First-principles data

Task: estimate the r²SCAN result for MgCdZn3S5 (R3m) (+2% uniaxial strain along [1-100], other dimensions held).
Answer: calculated lowest direct bandgap 2.130 eV

Q: What does HSE give for Cd2SiTe4 (I-42m)?
A: The calculated lowest direct bandgap is 2.363 eV.

Q: What does HSE06+D3(BJ) give for TiS3 (titanium trisulfide) (Cmcm) (-0.75% biaxial strain in the (010) plane)?
A: The calculated lowest direct bandgap is 0.894 eV, the total energy per atom referenced to zero strain is 1.540 meV/atom and the average in-plane stress (σxx + σyy)/2 (tensile > 0) is -1.452 GPa.
Measurements on unstrained TiS3 (P21/m) find a band gap of 1.0 eV.

Task: estimate the HSE result for GaAl2N3 (gallium aluminum nitride) (I4/mmm) (at 10 GPa).
Answer: calculated lowest direct bandgap 5.387 eV
When GaAl2N3 (alloy, P63mc) is measured, the band gap is 4.87 eV (film, optical transmittance and reflectance).

Q: What does TASK give for BaCa2Br6 (P-31m) (-1.2% uniaxial strain along [0001])?
A: The calculated lowest direct bandgap is 6.874 eV.

Task: estimate the HSE result for ordered AlSi0.25Ge0.75P (Cm) (-2% biaxial strain in the (001) plane).
Answer: calculated lowest direct bandgap 1.518 eV

Task: estimate the HSE result for Ga2BP3 (P3m1) (-2.4% uniaxial strain along [0001]).
Answer: calculated lowest direct bandgap 1.627 eV

Task: estimate the DD-PBE0 result for SnPt2S4Se2 (P3m1) (+1.5% uniaxial strain along [1-100]).
Answer: calculated lowest direct bandgap 1.304 eV

Q: What does RS-DDH give for RbZnInBr6 (rubidium zinc indium bromide) (P312)?
A: The calculated lowest direct bandgap is 5.167 eV.

Task: estimate the DD-RSH-CAM result for ordered Sc2Se1.75S1.25 (C2).
Answer: calculated lowest direct bandgap 1.833 eV

Task: estimate the HSE06+D3(BJ) result for In2Te5 (diindium pentatelluride) (C2/m) (+0.75% uniaxial strain along [010]).
Answer: calculated lowest direct bandgap 1.463 eV, total energy per atom referenced to zero strain 0.301 meV/atom and uniaxial stress (tension positive) 0.409 GPa

Task: estimate the r2SCAN+D3(BJ)-ATM result for Ca3ZnO4 (calcium zinc oxide) (Pm).
Answer: calculated lowest direct bandgap 2.743 eV